r²SCAN-L gives Ta3NbN4 in P-6m2 a mean atomic volume of 10.9 Å^3/atom.

PET-OMat-S (machine-learned potential) predicts that tetragonal AlCo4In5Ni2 in I4/mmm has a mean atomic volume of 14.8 Å^3/atom.

LDA gives SnS2 in Fd-3m a mean atomic volume of 22.4 Å^3/atom.

PET-OMAD-S (machine-learned potential) gives cubic CaMg3Se4 in Pm-3m a mean atomic volume of 21.7 Å^3/atom.

HSE06 predicts that monoclinic Al2As3GaInSb in Cm has a mean atomic volume of 25.8 Å^3/atom.

HSEsol predicts that tetragonal BNbO4 in I-4 has a mean atomic volume of 17.9 Å^3/atom. In experiments on BNbO4 (I41/amd), the volume is 8.81 Å³/atom (diffraction).

r²SCAN gives KSrCO3F in P-6m2 a mean atomic volume of 16.1 Å^3/atom. In experiments on it, the volume is 16.07 Å³/atom (293 K, diffraction).

PBEsol gives LaTiSi in P4/nmm a mean atomic volume of 21.7 Å^3/atom.

PET-OMAD-S (machine-learned potential) predicts that monoclinic Mg4PbS3Se2 in C2/m has a mean atomic volume of 20.2 Å^3/atom.

HSE06 predicts that monoclinic Ac2Te6Tl3Y in C2/m has a mean atomic volume of 38.8 Å^3/atom.

r²SCAN gives In2GaPSb2 in Cm a mean atomic volume of 29.6 Å^3/atom.

HISS gives MgPd5 in Cmmm a mean atomic volume of 15.1 Å^3/atom.

PBEsol predicts that orthorhombic Ge2InSrZn in Imm2 has a mean atomic volume of 22.4 Å^3/atom.

PBEsol gives monoclinic GaKSe2 in C2/c ((001) biaxial strain, ε = +1.6%) a mean atomic volume of 30.0 Å^3/atom.

r²SCAN+rVV10+SOC gives rhombohedral AuNi5Sn6 in R-3 (pressure: 12 GPa) a mean atomic volume of 16.3 Å^3/atom.

SCAN+rVV10 gives tetragonal BrIO2Y2 in P4mm a mean atomic volume of 22.0 Å^3/atom.

r²SCAN predicts that Nb3CuAg in I4mm has a mean atomic volume of 16.7 Å^3/atom.

r²SCAN gives half-Heusler GePtTi in F-43m (+1% uniaxial strain parallel to [001]) a mean atomic volume of 17.6 Å^3/atom.

r²SCAN gives monoclinic BiLaNa2Se4 in P2/m a mean atomic volume of 27.8 Å^3/atom.

HSE06 gives tetragonal CGe2LaW2 in P4/mmm a mean atomic volume of 16.8 Å^3/atom.

MACE-MPA-0 (machine-learned potential) gives monoclinic AlLaZn in C2/m a mean atomic volume of 23.7 Å^3/atom.

PBEsol predicts that rhombohedral As2In5P2Sb in R3m has a mean atomic volume of 28.3 Å^3/atom.

WC predicts that tetragonal CsP3Zn4 in P4/mmm has a mean atomic volume of 20.7 Å^3/atom. Measurements on CsP3Zn4 (P4/mmm) find a volume of 21.56 Å³/atom (200 K, diffraction).

HSE06 predicts that TiS2 in P42/mnm has a mean atomic volume of 19.4 Å^3/atom. Measurements on TiS2 (C2/m) find a volume of 39.12 Å³/atom (diffraction).